According to DFT (PBEsol), the (010) surface of MnCoP (Pnma) (5.1 Å film) has a nearest-neighbor distance averaged over all atoms of 2.210 angstrom, a film thickness measured between the outermost atomic centers of 3.524 angstrom and a min. internuclear distance of 2.118 angstrom.
According to r2SCAN+rVV10, a phosphorus substitutional on oxygen (site 3 of 3) in ordered Ge<sub>0.25</sub>Sn<sub>0.75</sub>O<sub>2</sub> (#71) (site fraction 1/16) has a calculated largest gap near E<sub>F</sub> of 0.707 eV and a calculated E<sub>gap</sub> (HOMO-LUMO) of 0.707 eV.
At the DFT (PBE) level, a two-dimensional (2D) nanosheet of 2H-WTe<sub>2</sub> (#194) (2-layer-thick film) shows a calculated E<sub>g</sub>^dir of 1.092 eV.
According to MACE-MPA-0+D3(BJ) (machine-learned potential), Sn4S7O (P1) has a bulk modulus of 72 GPa.
At the DFT (PBEsol) level, the rock-salt GeTe(100) surface (6.0 Å thick) shows a nearest-neighbor distance averaged over all atoms of 2.703 angstrom, a film thickness measured between the outermost atomic centers of 3.066 angstrom and a min. internuclear distance of 2.703 angstrom.
At the r2SCAN+rVV10 level, the intermetallic Mg<sub>3</sub>Au(0001) surface (#194) (4.3 Å thick) (remark: doubtful) shows an electronic density of states near the Fermi level (within about 0.2 eV) of 0.342 states/eV per atom.
At the PBEsol+U level, BaSrZrTiO6 (F-43m) shows an electron effective mass m* of 0.57 m₀.
According to SevenNet-l3i5+D3(BJ) (machine-learned potential), a two-dimensional (2D) nanosheet of rhombohedral Sb<sub>2</sub>Se<sub>3</sub> (#166) (3-layer-thick film) has a cleavage energy of 0.45 J/m².
According to PW91, the (11-20) surface of CuPt-ordered Ga2PAs (R3m) (5.9 Å film) has a CBM depth below vacuum of 4.85 eV.
At the DFT (PBE) level, ordered In<sub>0.5</sub>Ga<sub>0.5</sub>N (#26) shows a calculated bandgap of 0.38 eV. As measured, In0.5Ga0.5N (alloy, wurtzite, P63mc) has a band gap of 1.75 eV (film, 295 K, optical absorption).
At the MACE-MPA-0 (machine-learned potential) level, a neutral Zn vacancy in PtAgCuZn (Pmm2) (32-atom cell, from the pure elements) shows a formation energy of 1.10 eV.
According to SevenNet-l3i5 (machine-learned potential), the neutral carbon interstitial in barium europium silicide BaEuSi<sub>4</sub> (#164) (relative to the pure elements, supercell of 24 atoms) has a formation energy of 1.55 eV.
At the PET-OMat-S (machine-learned potential) level, a lithium substitutional on tin in α-SnO (site fraction 1/16) (remark: doubtful: it includes the strain energy of another functional's geometry) shows a ΔE<sub>sub</sub> of -1.08 eV.
According to Stillinger-Weber (force field), ordered Cd<sub>0.25</sub>Hg<sub>0.5</sub>Zn<sub>0.25</sub>S (#8) (remark: without LO-TO splitting) has a top zone-centre optical mode of 423 cm⁻¹.
According to revPBE, a (111)-oriented film of intermetallic HfIr<sub>3</sub> (about 9 Å thick, with vanadium in place of the outermost hafnium) has an electronic density of states near the Fermi level (within about 0.2 eV) of 1.128 states/eV per atom.
According to DFT (PBE), a mercury substitutional on indium in InHf<sub>2</sub>C MAX phase (#194) (site fraction 1/8) has an electronic density of states near the Fermi level (within about 0.4 eV) of 0.305 states/eV per atom.